When undoped BiBr (C2/m) is measured, the band gap is 0.22 eV (infrared absorption at room temperature). According to HSE06+D3(BJ), Sn substituting for Bi (site 1 of 4) in BiBr in P-1 (1 in 16) (remark: doubtful) has a calculated widest gap near the Fermi level of 0.504 eV.
In the lab, undoped ZrW2O8 (P213) shows an optical gap of 4.0 eV (at an unstated temperature). At the r²SCANh level, a substitutional Hf impurity at the Zr site in orthorhombic ZrW₂O₈ in Pmn2₁ (substitution level 1/4) shows a calculated widest gap near the Fermi level of 4.818 eV and a calculated gap between filled and empty levels of 4.818 eV.